Within vdW-DF-cx, Al2P7Sc5 (C2/m, #12) (-1% biaxial strain in the (010) plane) is found to have a density of states within about 0.4 eV of the Fermi energy of 0.162 states/eV per atom, a strain energy per atom of 2.853 meV atom⁻¹ and an average of the two in-plane principal stresses (tension taken as positive) of -2.622 GPa. S3Se2Zn5 (R3m, #160) (at 2 GPa) was studied in PET-OMAD-S (machine-learned potential), where its average volume per atom equals 20 Å³ per atom. Within PBE, a free-standing 2D crystal of ZrSe2 (zirconium diselenide) (on the lattice of PtSe2) is found to have an ionization energy of 5.6 eV. Within PBE0, InAlSb2 (P-4m2) (-0.5% uniaxial strain along [100]) is found to have a calculated band-gap energy of 1.9 eV. In the lab, O5Sr2W (Pna21) shows a band gap of 4.0 eV (powder, UV-vis diffuse reflectance). Within HSE06@PBE, O5Sr2W (C2/m, #12) is found to have a calculated lowest direct band-gap energy E_dir of 4.546 eV. RbNaPtI6 (F-43m) was studied in PBEsol, where its average volume per atom equals 37 Å³ per atom. HgInO (P4/mmm, #123) was studied in PBEsol, where its ρ_calc equals 9.713 g/cm³, its mean nearest-neighbor separation equals 2.420 angstrom, its cell length a equals 3.413 angstrom, its c equals 4.865 angstrom and its average distance from the Hg site to its 4 nearest neighbors equals 2.413 angstrom. Fe2O14P4Sr (P-1, #2) (spins ferromagnetic) was studied in PBE+U, where its largest atomic spin magnetic moment equals 4.450 Bohr magnetons.